{"formula": "Al3 Co1 Cu3 Pt1", "sg": "P4mm, no. 99", "case": "cell parameters taken from CoPtNi3Al3", "xc": "DFT (PBEsol)", "magnetization M [μB/atom]": 0.04}
{"formula": "cubic strontium ferrate(IV)", "xc": "WC", "magnetization M [μB/atom]": 0.70, "experimental value": "saturation moment per atom 0.7 μB (in a saturating field, 4 K, pulsed-field magnetization along [111])"}
{"formula": "Ni3PtAu2Cu9", "sg": "Cm", "xc": "DFT (PBEsol)", "magnetization M [μB/atom]": 0.05}
{"formula": "VSb3S8", "sg": "R-3m", "case": "on the lattice of VSb3Se8", "xc": "PBEsol+SOC", "magnetization M [μB/atom]": 0.10}
{"formula": "Cu1 Fe1 Ni2 Pt1", "sg": "Cm, no. 8", "case": "R3m ordered phase, 20% dissimilar pairs", "xc": "TASK", "magnetization M [μB/atom]": 0.94}
{"formula": "Ti3VS6", "sg": "R-3", "xc": "mBEEF", "magnetization M [μB/atom]": 0.23}
{"formula": "Ca2MnGe2O7", "sg": "P-421m", "xc": "DFT (r2SCAN)", "magnetization M [μB/atom]": 0.00}
{"formula": "PuCl3", "case": "sheet", "xc": "hybrid DFT (HSE06)", "magnetization M [μB/atom]": 1.25}
{"formula": "Cu1 Hg3 Mg2 O6", "sg": "C2/m, no. 12", "xc": "DFT (r2SCAN)", "magnetization M [μB/atom]": 0.08}
{"formula": "NpF3", "sg": "P63/m", "xc": "OFR2", "magnetization M [μB/atom]": 1.00}
{"formula": "Co6 Ta1 V1", "sg": "Pmm2, no. 25", "xc": "DFT (r2SCAN)", "remark": "doubtful", "magnetization M [μB/atom]": 0.77}
{"formula": "Cr1 Hf3 N6 Zr2", "sg": "P2/m, no. 10", "case": "[100] axis strained uniaxially by +1%", "xc": "DFT (PBEsol)", "magnetization M [μB/atom]": 0.00}
{"formula": "MoCo7", "sg": "P-6m2", "xc": "hybrid DFT (HSE06)", "remark": "doubtful: the run may have ended in a false, metastable or unconverged electronic or spin state", "magnetization M [μB/atom]": 1.74}
{"formula": "Cr1 Pt9 Ti2", "sg": "P4/mmm, no. 123", "xc": "DFT (PBEsol)", "magnetization M [μB/atom]": 0.26}
{"formula": "Mo2FePt9", "sg": "P4/mmm", "xc": "DFT (PBEsol)", "remark": "doubtful", "magnetization M [μB/atom]": 0.16}
{"formula": "Co2IrNi3Ga2", "sg": "P-4m2", "case": "-0.75% biaxial strain in the (001) plane", "xc": "r²SCAN+rVV10", "magnetization M [μB/atom]": 0.58}
{"formula": "fcc cobalt", "case": "[001] axis strained uniaxially by -3%", "xc": "WC", "magnetization M [μB/atom]": 1.62, "experimental value": "unstrained Co (fcc, Fm-3m): saturation moment per atom 1.7 μB (approximate value)"}
{"formula": "Co4 Cu1 Mn1 Sn2", "sg": "P4/mmm, no. 123", "xc": "DFT (PBEsol)", "magnetization M [μB/atom]": 0.67}
{"formula": "Co5 Mn4", "sg": "I4/mmm, no. 139", "case": "[100] axis strained uniaxially by +3.6%", "xc": "optPBE-vdW", "magnetization M [μB/atom]": 2.30}
{"formula": "Y2MnRu2", "sg": "Immm", "xc": "DFT (r2SCAN)", "magnetization M [μB/atom]": 0.68}
{"formula": "Cr5 Fe3 Mn3 Si5", "sg": "R3m, no. 160", "xc": "r²SCAN+rVV10", "remark": "doubtful", "magnetization M [μB/atom]": 1.05}
{"formula": "Al1 O6 Ru1 Sc2", "sg": "R-3, no. 148", "xc": "rSCAN", "magnetization M [μB/atom]": 0.10}
{"formula": "Bi1 Se4 V1", "sg": "C2/m, no. 12", "case": "cell parameters taken from BiTaSe4", "xc": "BEEF-vdW", "magnetization M [μB/atom]": 0.06}
{"formula": "Co2 Pt1", "sg": "Fd-3m, no. 227", "case": "spin-parallel state", "xc": "DFT (r2SCAN)", "magnetization M [μB/atom]": 1.44}